First-principles data

At the r2SCAN+rVV10 level, C7H5FO2 in P21 (remark: doubtful) shows a directional harmonic mean hole mass ⟨1/m_h*⟩⁻¹ of 3.281 m_0.
According to HISS, Al2PtCo3 in Cm (remark: doubtful) has a cell volume per atom of 13 Å³/atom.
At the HSE06+D3 level, TiS3 in P21/m (shear strain of +1.5% between the [010] and [001] directions) shows a calculated minimum direct energy gap of 1.078 eV, a directional harmonic mean hole mass ⟨1/m_h*⟩⁻¹ of 0.636 m_0, a strain energy per atom of 0.147 meV per atom and a τ_shear of 0.184 GPa. Measurements on unstrained TiS3 (P21/m) find a band gap of 1.3 eV and a hole mass of 0.95 m_e (along b, nano-ARPES).
At the r2SCAN+rVV10 level, NbHfS4 in P-3m1 (uniaxial [1-100] strain of +2.4%) shows a cell volume per atom of 21 Å³/atom.
At the HSE12s+SOC level, AlGa4Co5 in P4/mmm (uniaxial strain ∥ [110]: +1.5%, transverse dimensions constant) (remark: doubtful: the cells may be in different spin or electronic states, so their differences needn't come from the stated change) shows an average DOS within approximately ±0.2 eV of the Fermi level of 0.262 states/eV per atom.
According to DFT-PBEsol, Hg2MgSTe2 in Cm (under an applied pressure of 2 GPa) has a cell volume per atom of 29 Å³/atom.
According to DFT (LDA), CoGaF6 in R-3 has a spin polarization near E_F of -99.96 % and a largest local spin magnetic moment μ_spin of 3.050 μB.
According to r2SCANh, RhLiSe2 in P-3m1 (under an applied pressure of 4 GPa) has a cell volume per atom of 17 Å³/atom.
At the optB88-vdW level, BiRb2CsO4 in I-42m shows an effective mass of electrons of 0.65 m_0.
According to HSEsol, Hf3Pt2NiAl3 in P-62m has a calculated VBM–CBM gap of 0.0 eV.
At the HSE06+D3(BJ) level, UO2Br in Cmcm (+2.4% uniaxial strain along [100], other dimensions held) shows a calculated VBM–CBM gap of 2.4 eV.
At the DFT-PBEsol level, CdSnMg2Te4 in C2/m shows a ρ of 5.965 g/cm^3, an average nearest-neighbor distance ⟨d_NN⟩ of 2.986 Å, a lattice constant a of 14.21 Å, a b-axis length of 4.276 Å, a length of lattice vector c of 7.350 Å and a ∠(a, c) of the conventional cell of 99.96 deg.
According to DFT (r2SCAN), Au2AgCsSe2 in C2/m ((001) biaxial strain, ε = -0.8%) has a directional harmonic mean hole mass ⟨1/m_h*⟩⁻¹ of 0.485 m_0, a strain energy per atom of 0.199 meV per atom and an average in-plane stress (tensile positive) of -0.132 GPa.
At the DFT-PBEsol level, SrIn2S4 in I422 shows a cell volume per atom of 25 Å³/atom. Experimentally, SrIn2S4 (Fddd) has a volume of 25.66 Å³/atom (diffraction).
At the Stillinger-Weber (force field) level, Zn2Hg3Se5 in R3m shows a c44 of 17.62 GPa, an isotropic Poisson ratio (VRH) of 0.332, a polycrystalline longitudinal sound velocity of 3.462 km/s, a polycrystalline transverse sound velocity of 1.738 km/s and an elastic-constant Debye temperature T_D of 196.4 K.
At the DFT-PBEsol level, SnMg5S4Te2 in P3m1 shows a calculated minimum direct energy gap of 1.250 eV.
According to MACE-MPA-0 (machine-learned potential), Ru3V2Y in P4/mmm has a Voigt–Reuss–Hill shear modulus of 65.42 GPa, a Young's modulus E in the Hill approximation of 174.1 GPa, a c11 of 290.7 GPa, a c12 of 112.3 GPa, a c13 of 113.5 GPa and a c33 of 284.2 GPa.
At the DFT-PBEsol level, Ag2Mo2O7 in P-1 (-2% biaxial strain in the (100) plane) shows a calculated VBM–CBM gap of 1.1 eV. When unstrained Ag2Mo2O7 (P-1) is measured, the band gap is 2.63 eV (diffuse reflectance).
According to DFT-PBEsol, AgNa2CsO2 in I4/mmm has a lattice constant a of 4.748 Å, a length of lattice vector c of 10.00 Å, a ρ of 4.694 g/cm^3 and an average nearest-neighbor distance ⟨d_NN⟩ of 2.310 Å.
At the DFT-PBEsol level, Ga3AlPBi3 in Pmm2 shows a cell volume per atom of 28 Å³/atom.
At the DFT-PBEsol level, GaCd2LiSe3S in P1 shows a cell volume per atom of 25 Å³/atom.
According to DFT (LDA), ZnMg2O3 in I4/mmm ((100) biaxial strain, ε = -0.5%) has a strain energy per atom of 0.573 meV per atom and an average in-plane stress (tensile positive) of -1.956 GPa.
According to DFT-PBEsol, Ti4Al3 in P6/mmm has an average DOS within approximately ±0.2 eV of the Fermi level of 0.592 states/eV per atom, a Voigt–Reuss–Hill shear modulus of 97.72 GPa, a Young's modulus E in the Hill approximation of 231.6 GPa, a c11 of 265.7 GPa, a c12 of 45.14 GPa and a c13 of 61.19 GPa.
According to DFT (r2SCAN), Zn4Li10O9 in P42/nmc ((001) biaxial strain, ε = +0.5%) has a directional harmonic mean hole mass ⟨1/m_h*⟩⁻¹ of 1.938 m_0, a strain energy per atom of 0.288 meV per atom and an average in-plane stress (tensile positive) of 0.979 GPa.